Computed values

Q: What does GW (G0W0 from HSE06) give for Ca2TaNbO7 (Cm)?
A: The theoretical energy band gap is 7.1 eV.

Task: estimate the HSE12s result for rhombohedral MgSc2Se (R-3m, no. 166) (remark: without LO-TO splitting).
Answer: highest Γ-point phonon frequency 277 cm⁻¹

Q: What does r²SCAN give for cubic aluminum antimonide (AlSb) (Pa-3, no. 205)?
A: The cell volume per atom is 27 Å^3/atom.
When AlSb (F-43m) is measured, the volume is 28.86 Å³/atom (diffraction).

Q: What does MACE-MPA-0 (machine-learned potential) give for WAlS4 (Cmmm) (+3.6% shear strain between [100] and [001])?
A: The lowest ω_opt(Γ) (< 0 if imaginary) is -108.6 cm⁻¹.

Q: What does r²SCAN give for trigonal In3Ga3Sb4As2 (P3m1, no. 156)?
A: The cell volume per atom is 30 Å^3/atom.

Q: What does vdW-DF give for ZrCu2Ni2Ga (Imm2) (-1% biaxial strain in the (001) plane)?
A: The theoretical energy band gap is 0.0 eV.

Task: estimate the r²SCAN result for hexagonal LuCuSn (P6_3mc, no. 186).
Answer: resistivity ρ at 300 K 18 micro-ohm cm

Task: estimate the SOGGA result for orthorhombic Li2LaPd2 (Fmmm, no. 69).
Answer: density of electronic states g(E) within roughly 0.4 eV on either side of the Fermi level 0.395 states/eV per atom and max. Γ phonon freq. (computed cell) 410.9 cm⁻¹